Simulation summary

compound  space group  case  functional  result  experiment
monoclinic ordered Cd0.6Zn0.4Te0.8Se0.2  Cm, No. 8  pressure: 6 GPa  DFT (PBEsol)  calculated minimum direct band gap 0.913 eV  -
C3H3BrO2  Cmc21  at 1 GPa  DD-r²SCANH  calculated minimum direct band gap 5.626 eV; median photon energy of the optical transitions 12.22 eV  -
monoclinic C3ClN  P2_1/m, No. 11  pressure: 3 GPa  HSE06+D3  calculated minimum direct band gap 4.721 eV  -
monoclinic TaLuN2O  P2_1/c, No. 14  -  r²SCAN0  calculated minimum direct band gap 4.395 eV  -
orthorhombic NbGaF8  Amm2, No. 38  at the lattice parameters of InNbF8  rev-vdW-DF2  calculated minimum direct band gap 3.467 eV  -
Cs2AlInC4O12  P-1  -  HSE06 hybrid DFT  calculated minimum direct band gap 5.733 eV  -
monoclinic MgGeN2  Cm, No. 8  -  evGW0@r²SCAN  calculated minimum direct band gap 3.319 eV  MgGeN2 (Pna21): band gap 4.28 eV (film, optical transmittance)
triclinic C10H12P2O4  P-1, No. 2  pressure: 0.5 GPa  HSEsol  calculated minimum direct band gap 4.626 eV  -
Rb2K2CdBi2  R-3m  -  B3LYP  calculated minimum direct band gap 1.372 eV  -
orthorhombic SnMgPSb  I2_12_12_1, No. 24  -  HSE06 hybrid DFT  calculated minimum direct band gap 1.082 eV; hole effective mass mh* harmonically averaged over directions 0.211 m₀  -
α-cristobalite GeO2  P41212  +1% uniaxial strain along [100]  HSE06 hybrid DFT  calculated minimum direct band gap 5.538 eV; strain-induced change in total energy 0.147 meV/atom; tension-positive uniaxial stress 0.510 GPa  unstrained GeO2 (rutile, P42/mnm): optical gap 5.35 eV (direct-allowed transition)
CsSnI3  Cmcm  -  evGW@r²SCAN  calculated minimum direct band gap 3.251 eV  -
rhombohedral BaGe7P12  R-3, No. 148  under biaxial strain of +2% in the (0001) plane, other dimensions fixed  HSE06 hybrid DFT  calculated minimum direct band gap 1.724 eV  -
tetragonal Zr3Sr4O10  I4/mmm, No. 139  +3% axial strain along [100] at fixed cross-section  HSE06 hybrid DFT  calculated minimum direct band gap 5.038 eV; strain-induced change in total energy 10.84 meV/atom; tension-positive uniaxial stress 7.788 GPa  -
orthorhombic In4Te3  Pnnm, No. 58  -  r2SCAN meta-GGA  calculated minimum direct band gap 0.343 eV  band gap 0.48 eV (In4Se3 type, orthorhombic, direct)
calcite-type FeBO3  -  -2% uniaxial deformation along [0001]  r²SCAN+rVV10  calculated minimum direct band gap 1.707 eV  -
B3 BeSe  -  -  WC  calculated minimum direct band gap 4.253 eV  smallest direct gap 5.5 eV (zincblende, direct gap at zone centre)
tetragonal zircon VBiO4  -  +1.5% uniaxial deformation along [001]  HSEsol  calculated minimum direct band gap 3.775 eV  -
cubic Ga5Y3O12  Ia-3d, No. 230  -  DFT (PBEsol)  calculated minimum direct band gap 3.525 eV  band gap 6.6 eV (garnet, 298 K)
monoclinic ordered GeTe0.5S1.5  C2, No. 5  -  AM05  calculated minimum direct band gap 1.720 eV  -
tetragonal Ga2AgPSe2  I-4m2, No. 119  under biaxial strain of +0.5% in the (001) plane  WC  calculated minimum direct band gap 0.288 eV  -
HfSi  F-43m  -  HSE06 hybrid DFT  calculated minimum direct band gap 0.536 eV  -
6H-ZnS  -  under biaxial strain of +2% in the (10-10) plane  vdW-DF  calculated minimum direct band gap 1.796 eV  unstrained ZnS (6H, P63mc): band gap 3.84 eV
CH3Cl3Sn  Pnma  at 2 GPa  BEEF-vdW  calculated minimum direct band gap 3.874 eV  -
CsMg4SbAs2  P4/mmm  -  HSE06 hybrid DFT  calculated minimum direct band gap 1.601 eV; hole effective mass mh* harmonically averaged over directions 1.145 m₀  -
monoclinic Na2BaGeSSe3  Cm, No. 8  under biaxial strain of -1% in the (001) plane  LMBJ  calculated minimum direct band gap 2.764 eV  -
X2-Sc2SiO5  C2/c  +1.5% biaxial strain in the (001) plane, other dimensions held  HSE06 hybrid DFT  calculated minimum direct band gap 6.258 eV  -
B1 SrO  -  under biaxial strain of +3% in the (110) plane  SCAN  calculated minimum direct band gap 3.866 eV  unstrained SrO (NaCl structure, Fm-3m): smallest direct gap 5.79 eV (2 K, at X)
tetragonal SnKRbCl6  I-4, No. 82  -  DFT-LDA  calculated minimum direct band gap 2.454 eV  -
rhombohedral BaNa4As2  R-3m, No. 166  under biaxial strain of +3% in the (10-10) plane  HSE06 hybrid DFT  calculated minimum direct band gap 0.993 eV; hole effective mass mh* harmonically averaged over directions 0.320 m₀; strain-induced change in total energy 8.038 meV/atom; average in-plane stress (tensile positive) 1.511 GPa  -
monoclinic C10H24N2O4  C2/m, No. 12  -  RS-DDH  calculated minimum direct band gap 7.792 eV  -
orthorhombic ordered Mg0.5Zn0.5Ga2O4  Amm2, No. 38  at the lattice parameters of MgZnAl4O8  HSE06 hybrid DFT  calculated minimum direct band gap 5.252 eV; median photon energy of the optical transitions 13.25 eV  unstrained Mg0.5Zn0.5Ga2O4 (alloy, Fd-3m): band gap 4.75 eV (optical absorption)